DFT results

* ZnSiO3 (space group Imm2), N substituting for O (site 4 of 4), 5.56% N: PBEsol0 calculated energy of the lowest unoccupied state relative to the highest occupied state 3.078 eV, M_tot per cell 1 μ_B, maximum spin magnetic moment on a single atom 0.553 μ_B
* Ge3Si3N8 (space group P-6), neutral Ge monovacancy, 28-atom host supercell: DFT-r2SCAN average outward relaxation of the first-neighbor shell around the defect 0.060 angstrom, displacement d_max of the most displaced host atom 0.224 angstrom
* ZrSn3S8 (space group P2/m): DFT (LDA) (remark: doubtful: it includes the strain energy of another functional's geometry) heat of formation -0.77 eV atom⁻¹
* ZrTiC2 (space group R-3m): DFT-r2SCAN average DOS within approximately ±0.2 eV of the Fermi level 0.134 states/eV per atom
* PbFCl-type CaHBr, atomically thin sheet, 1L: DFT-PBE IP 7.01 eV
* LaCuOS (100) surface (space group P4/nmm), 4.0 Å thick film: PBE+D3(BJ) (remark: doubtful: it includes the strain energy of another functional's geometry) surface formation energy 1.03 J m⁻²
* Ta2Nb2TeSe7, sheet: DFT-PBEsol average DOS within approximately ±0.4 eV of the Fermi level 0.540 states/eV per atom
* LiIr3 (space group Imm2), (100) surface, 5.3 Å film: optB88-vdW average DOS within approximately ±0.2 eV of the Fermi level 0.978 states/eV per atom
* CdHgTe2 (space group P-4m2): WC (remark: doubtful: it includes the strain energy of another functional's geometry) ΔH_mix relative to CdTe (F-43m) and HgTe (F-43m) 4.549 meV atom⁻¹
* Hf2SSeTe2 (space group Pm), sheet, 1 layer: PBE+D3(BJ) average DOS within approximately ±0.2 eV of the Fermi level 0.185 states/eV per atom
* Si2CGe (100) surface (space group P-4m2), 15.6 Å thick film: DFT-PBEsol vacuum work function 4.37 eV
* Hf2ZrS2Se4 (space group Cm): rVV10 bulk modulus B_0 36 GPa
* BiSb3Se2Te4, sheet: DFT-HSE06 EA 4.38 eV
* gamma-TiCu (001) surface (space group P4/nmm), 5.9 Å thick film: DFT-PBEsol (remark: doubtful: it includes the strain energy of another functional's geometry) surface formation energy 2.91 J m⁻²
* CsO (space group Immm): DFT-r2SCAN atomic volume 26.4 Å^3/atom; vs experiment: volume 26.11 Å³/atom (diffraction)
* Al3GaP2As2 (space group Pm): DFT-PBEsol average bond length from Al to its 4 closest atoms 2.407 angstrom, average bond length from Ga to its 4 closest atoms 2.422 angstrom
* AgGaSeTe (11-20) surface (space group P3m1), 3.8 Å thick film: DFT-PBEsol mean nearest-neighbour (NN) spacing 2.497 angstrom, separation of the film's two opposite outermost atomic planes 3.088 angstrom, shortest interatomic distance 2.453 angstrom
* ZrAsBr (space group P3m1): DFT-r2SCAN calculated band gap 1.58 eV
* NiAsSe (001) surface (space group P2_13), 11.8 Å thick film: DFT-PBE average DOS within approximately ±0.2 eV of the Fermi level 0.501 states/eV per atom
* Sc4AlInN6 (space group C2/m): HSEsol calculated band gap 2.00 eV
* LiSbSe2 (010) surface (space group P2_1/m), 11.5 Å thick film: HSE06@PBE calculated band gap 0.89 eV
* HgSO4 (space group Pmn21): DFT-PBEsol (remark: doubtful) calculated band gap 1.47 eV; vs experiment: band gap 4.13 eV (298 K, UV-Vis-NIR transmittance)
* Al2PAs (space group R3m), (11-20) surface, 3.9 Å film: DFT-PBE EA 3.81 eV
* W (space group Im-3m), (110) surface, 6.8 Å film: optB88-vdW average DOS within approximately ±0.2 eV of the Fermi level 0.928 states/eV per atom